First-principles data

Q: What does DFT-PBEsol give for AgGaSe<sub>2</sub>O<sub>8</sub> (space group C2/m)?
A: The cell volume per atom is 13.5 A^3/atom.

Task: estimate the DFT-PBEsol result for LuCuO3 (space group Pbcm).
Answer: cell volume per atom 11.5 A^3/atom

Measurements on unstrained BaBiO3 (C2/m) find a volume of 16.42 Å³/atom (diffraction).
Q: What does PET-OMat-S (machine-learned potential) give for monoclinic BaBiO3 (space group C2/m) (-1.5% uniaxial strain along [001])?
A: The cell volume per atom is 17.2 A^3/atom.

Q: What does r2SCAN+D3(BJ) give for Bi2SbGaS6 (space group R3m) (at 3 GPa)?
A: The cell volume per atom is 22.2 A^3/atom.

Task: estimate the DFT-PBEsol result for Zr8W (space group I4/mmm) (+1% biaxial strain in the (001) plane).
Answer: cell volume per atom 21.4 A^3/atom

Task: estimate the SevenNet-0 (machine-learned potential) result for Lu<sub>2</sub>AsO<sub>2</sub> (space group I4/mmm).
Answer: cell volume per atom 16.7 A^3/atom

Q: What does SevenNet-l3i5 (machine-learned potential) give for GdMn<sub>2</sub>Si<sub>2</sub> (space group I4/mmm) (-0.8% equibiaxial strain in (001))?
A: The cell volume per atom is 15.8 A^3/atom.

Q: What does DFT-r2SCAN give for Ti<sub>2</sub>TaNbCo<sub>4</sub>Al<sub>4</sub> (space group Cm)?
A: The cell volume per atom is 13.8 A^3/atom.

Q: What does MACE-MPA-0 (machine-learned potential) give for MgMn<sub>4</sub>S<sub>3</sub>Se<sub>2</sub> (space group R3m) (remark: not the ground state)?
A: The cell volume per atom is 24.3 A^3/atom.

Q: What does DFT-PBEsol give for Zr<sub>3</sub>Co<sub>2</sub>NiSi<sub>3</sub> (space group P3m1)?
A: The cell volume per atom is 16.2 A^3/atom.

Q: What does DFT-HSE06 give for triclinic Li4B4TeSSe6 (space group #1)?
A: The cell volume per atom is 17.7 A^3/atom.

Measurements on C22H18Cl2N2Pd (P-1) at ambient pressure find a volume of 11.11 Å³/atom (200 K, diffraction).
Q: What does rVV10 give for C22H18Cl2N2Pd (space group P-1) (at 2 GPa)?
A: The cell volume per atom is 9.2 A^3/atom.

Task: estimate the DFT-r2SCAN result for LuCo<sub>2</sub>Ga<sub>2</sub> (space group I4/mmm).
Answer: cell volume per atom 15.4 A^3/atom

Q: What does SevenNet-l3i5+D3(BJ) (machine-learned potential) give for C<sub>24</sub>F<sub>16</sub>N<sub>2</sub> (space group P2<sub>1</sub>/c)?
A: The cell volume per atom is 12.1 A^3/atom.

Q: What does DFT-PBEsol give for GaB<sub>3</sub>N<sub>3</sub>As (space group P3m1)?
A: The cell volume per atom is 9.1 A^3/atom.

Q: What does PET-OMAD-S+D3(BJ) (machine-learned potential) give for Ag2GeSTe2 (space group Cmc21) (-0.8% uniaxial strain along [100])?
A: The cell volume per atom is 25.5 A^3/atom.

Q: What does DFT-PBEsol give for Mn<sub>5</sub>S<sub>6</sub> (space group P-31c) (remark: not the ground state)?
A: The cell volume per atom is 13.5 A^3/atom.

Task: estimate the rev-vdW-DF2 result for BiN<sub>2</sub>F<sub>5</sub> (space group Immm).
Answer: cell volume per atom 17.9 A^3/atom

Task: estimate the DFT-r2SCAN result for Mg<sub>2</sub>Cu<sub>3</sub>SbO<sub>6</sub> (space group R-3c) (-1.6% equibiaxial strain in (10-10)).
Answer: cell volume per atom 11.6 A^3/atom

Task: estimate the PET-MAD-S 1.6 (machine-learned potential) result for CdZrF<sub>6</sub> (cadmium hexafluorozirconate) (space group P-31c) (-0.5% equibiaxial strain in (0001)).
Answer: cell volume per atom 15.5 A^3/atom

Task: estimate the DFT-PBEsol result for Ta<sub>3</sub>W<sub>2</sub>Si<sub>3</sub> (space group Imm2).
Answer: cell volume per atom 15.6 A^3/atom

Task: estimate the DFT-PBEsol result for KMn<sub>4</sub>As<sub>3</sub> (space group P4/mmm).
Answer: cell volume per atom 17.7 A^3/atom

Q: What does DFT-PBEsol give for LiIn3 (space group Pm-3m)?
A: The cell volume per atom is 22.4 A^3/atom.

Q: What does BLYP give for TiMnIrSn (space group F-43m)?
A: The cell volume per atom is 15.9 A^3/atom.

When TiCu2Al (Fm-3m) is measured, the volume is 13.66 Å³/atom (diffraction).
Q: What does PET-OMat-S (machine-learned potential) give for TiCu<sub>2</sub>Al (space group Fm-3m)?
A: The cell volume per atom is 13.6 A^3/atom.

Task: estimate the DFT-PBEsol result for MnFe3N4 (space group Pc).
Answer: cell volume per atom 9.1 A^3/atom

Q: What does MACE-MPA-0 (machine-learned potential) give for CoNi<sub>2</sub>Pd (space group P4/mmm) (-2% equibiaxial strain in (001))?
A: The cell volume per atom is 12.0 A^3/atom.

Q: What does EAM (force field) give for Pd<sub>5</sub>Ni (space group C2/m)?
A: The cell volume per atom is 14.3 A^3/atom.

Task: estimate the r2SCAN+rVV10+SOC result for GeCl<sub>3</sub>F<sub>3</sub>Si (space group C2/m).
Answer: cell volume per atom 22.5 A^3/atom

Measurements on BaNaAlF6 (Pna21) at ambient pressure find a volume of 13.93 Å³/atom (diffraction).
Q: What does MACE-MPA-0 (machine-learned potential) give for BaNaAlF<sub>6</sub> (space group P312) (P = 1.5 GPa)?
A: The cell volume per atom is 15.7 A^3/atom.

Experiment gives unstrained Y2O3 (Ia-3) a volume of 14.90 Å³/atom (295 K, diffraction).
Task: estimate the PET-OMat-S+D3(BJ) (machine-learned potential) result for A-type yttrium oxide (uniaxial [11-20] strain of -1%).
Answer: cell volume per atom 13.4 A^3/atom

Task: estimate the MACE-MPA-0 (machine-learned potential) result for Sc<sub>2</sub>TaMn<sub>3</sub> (space group P4/mmm).
Answer: cell volume per atom 15.9 A^3/atom